Computed values

As measured, NbRuB (Pmma) has a band gap of 0 eV (a metal, no gap). r²SCAN predicts that NbRuB in Pmma, orthorhombic has a calculated band gap of 0.0 eV.

HSE gives Mg$_{2}$ZnS$_{3}$ in Cc, monoclinic a calculated band gap of 4.2 eV.

HSE predicts that Ca$_{2}$TaMoO$_{6}$ in P2$_{1}$/m, monoclinic has a calculated band gap of 2.2 eV.

HSE predicts that CdMnAl$_{4}$Se$_{8}$ in P$\bar{4}$, tetragonal has a calculated band gap of 3.2 eV.

HSE predicts that gadolinium oxytelluride (Gd$_{2}$O$_{2}$Te) in I4/mmm, tetragonal has a calculated band gap of 2.0 eV.

r²SCAN predicts that BiZrO$_{4}$ in P$\bar{1}$, triclinic has a calculated band gap of 1.5 eV.

HSE predicts that KLaTe2 in R-3m has a calculated band gap of 2.2 eV.

r²SCAN gives orthorhombic V2MoMnB4 in Pmm2, No. 25 a calculated band gap of 0.0 eV.

Experimentally, SbSI (Pnma) has a band gap of 1.9 eV (powder, room-temperature diffuse reflectance). HSE gives paraelectric antimony sulfoiodide a calculated band gap of 2.3 eV.

HSE predicts that Na2MnO3 in C2/m has a calculated band gap of 3.9 eV.

HSE predicts that silicon monoselenide (SiSe) in P2$_{1}$/c, monoclinic has a calculated band gap of 1.0 eV.

r²SCAN gives cubic sodium chlorate a calculated band gap of 6.2 eV.